BF2O3RaSc (P-62c, #190)
functional: an optimally tuned hybrid with spin-orbit coupling
calculated E_gap: 8.77 eV

Ba3ZnO4 (R-3c)
functional: HSE06
calculated E_gap: 3.48 eV

BiO6VZn2 (Pnma, #62)
functional: DD-RSH-CAM with spin-orbit coupling
calculated E_gap: 5.16 eV
expt.: BiO6VZn2 (phase not stated): band gap 2.4 eV

calciotantite (CaO11Ta4)
functional: DD-r2SCANH with spin-orbit coupling
calculated E_gap: 5.69 eV
expt.: band gap 4.4 eV (powder)

CuO3Ta (C2/m, #12)
functional: HSE06
calculated E_gap: 2.88 eV
expt.: CuO3Ta (R-3c): band gap 2.23 eV (powder, diffuse reflectance)

SrAg2SiS4 (I-42m)
functional: HSE06
calculated E_gap: 1.76 eV
expt.: band gap 2.08 eV (tetragonal)

GeHf3O8 (I-42m, #121)
functional: HSE06
calculated E_gap: 6.39 eV

RbCO2N3 (Pm)
functional: HSE06
calculated E_gap: 4.72 eV

Tl2CdSnS4 (I-42m)
functional: HSE06
calculated E_gap: 1.44 eV

double perovskite CrMn2O6Sb
functional: HSE06
calculated E_gap: 3.49 eV

Br6Ga2Sr (R3, #146)
functional: HSE06
calculated E_gap: 4.19 eV

N2O3Ti3 (Cmcm, #63)
functional: HSE06
calculated E_gap: 2.73 eV

Ge2O6Sn (C2/c, #15)
functional: r2SCAN+rVV10
calculated E_gap: 3.03 eV

AgIn3As2Se2 (P-4m2)
functional: HSE06
calculated E_gap: 0.45 eV

BaP2Sn2 (R-3m, #166)
functional: HSE06
calculated E_gap: 0.21 eV

AlCMn3 (Pm-3m, #221)
functional: PBEsol
calculated E_gap: 0.00 eV